Simulation summary

Within r2SCAN meta-GGA, tetragonal Ca2ScAsO6 [I4/m, tetragonal] is found to have a volume of 11.2 Å³ per atom. Within HSE06 hybrid DFT, CaBiO2Cl [P21/m] is found to have a volume of 20.0 Å³ per atom. orthorhombic ZrReBe [Pnma, orthorhombic] was studied in r2SCAN meta-GGA, where its volume equals 14.9 Å³ per atom. SrNi2Ge [P63/mmc] was studied in r2SCAN meta-GGA, where its volume equals 19.0 Å³ per atom. Within r2SCAN meta-GGA, PbHgF6 [R-3] is found to have a volume of 16.0 Å³ per atom. Within r2SCAN meta-GGA, monoclinic sodium aluminum sulfate [C2/m, monoclinic] is found to have a volume of 11.6 Å³ per atom. Within r2SCAN meta-GGA, monoclinic lead formate [P21/c, monoclinic] is found to have a volume of 12.9 Å³ per atom. Within r2SCAN meta-GGA, rhombohedral magnesium hexafluorosilicate [R-3, rhombohedral] is found to have a volume of 11.2 Å³ per atom. Within r2SCAN+rVV10, cubic perovskite BaSiO3 [Pm-3m] is found to have a volume of 10.8 Å³ per atom. In the lab, HgO (Imm2) shows a volume of 16.13 Å³/atom (diffraction). HgO [P63mc] was studied in optB86b-vdW, where its volume equals 17.6 Å³ per atom. As measured, KInMo2O8 (Pnma) has a volume of 15.81 Å³/atom (diffraction). rhombohedral KInMo2O8 [R-3, rhombohedral] was studied in r2SCAN meta-GGA, where its volume equals 15.9 Å³ per atom. Within DFT (PBEsol), TlBi2 [Cmmm] is found to have a volume of 30.6 Å³ per atom. Within r2SCAN meta-GGA, rhombohedral NaBi(TeO3)2 [R3, rhombohedral] is found to have a volume of 18.4 Å³ per atom. Within r2SCAN meta-GGA, Sc2HfSnB [P4/mmm] is found to have a volume of 19.6 Å³ per atom. Within r2SCAN meta-GGA, Ra2CuCd [Pmmm] is found to have a volume of 39.9 Å³ per atom. In the lab, Na2BeF4 (Pnma) shows a volume of 12.49 Å³/atom (diffraction). Within r2SCAN meta-GGA, olivine-type sodium tetrafluoroberyllate is found to have a volume of 12.3 Å³ per atom. Within r2SCAN meta-GGA, tetragonal Y2Th3MoO12 [P4/nbm, tetragonal] is found to have a volume of 13.8 Å³ per atom. Within r2SCAN+rVV10, NaLiTeO3 [R3] is found to have a volume of 18.1 Å³ per atom. Within r2SCAN meta-GGA, cubic tantalum dihydride [Fm-3m, cubic] is found to have a volume of 7.6 Å³ per atom. trigonal LaTh2Sb3 [P-3m1, trigonal] was studied in r2SCAN meta-GGA, where its volume equals 33.2 Å³ per atom. Measurements on CaMg2Bi2 (P-3m1) find a volume of 29.57 Å³/atom (173 K, diffraction). trigonal CaMg2Bi2 [P-3m1, trigonal] was studied in r2SCAN+rVV10, where its volume equals 29.7 Å³ per atom. orthorhombic ordered GaI0.5Br0.5 [Amm2, orthorhombic] was studied in r2SCAN+D4, where its volume equals 29.6 Å³ per atom. Within r2SCAN meta-GGA, tetragonal K3Ba2Bi2H [I-4m2, tetragonal] is found to have a volume of 38.3 Å³ per atom. As measured, Ca(OH)2 (P-3m1) has a volume of 10.96 Å³/atom (298 K, diffraction). Within r2SCAN+rVV10, calcium hydroxide-II is found to have a volume of 9.3 Å³ per atom. Within DFT (PBEsol), monoclinic La2SiBr2 [P21/m, monoclinic] is found to have a volume of 27.8 Å³ per atom. Within r2SCAN meta-GGA, SrAu3Hg2 [P6/mmm] is found to have a volume of 23.0 Å³ per atom. YbZn2Ga2 [I4/mmm] was studied in r2SCAN meta-GGA, where its volume equals 18.2 Å³ per atom. cubic LiZnSi [F-43m, cubic] was studied in DFT (PBEsol), where its volume equals 16.1 Å³ per atom. Within r2SCAN+rVV10, trigonal Ta2CSb2 [P-3m1, trigonal] is found to have a volume of 19.1 Å³ per atom. monoclinic LaB2C4 [Pm, monoclinic] was studied in r2SCAN meta-GGA, where its volume equals 11.4 Å³ per atom. Within r2SCAN+rVV10, triclinic WI4Cl2 [P-1, triclinic] is found to have a volume of 32.6 Å³ per atom. Within r2SCAN+rVV10, KLi3TiSe4 [R3m] is found to have a volume of 26.5 Å³ per atom.